Computed values

- cobalt beryllium silicide Co<sub>2</sub>BeSi [#225]: r2SCAN theoretical E<sub>g</sub> 0.00 eV
- L10 MgIn: r2SCAN volume 22.7 Å³/atom; vs experiment: volume 23.03 Å³/atom (diffraction)
- ZnTi2MoO8 [P2/c]: r²SCANh theoretical E<sub>g</sub> 3.64 eV
- lead(II) carbonate [#186]: rev-vdW-DF2 ρ 6.56 g/cm3, energy above the convex hull of competing phases 25 meV atom⁻¹; vs experiment: PbCO3 (cerussite, Pnma): density 6.6 g/cm³ (average for mineral)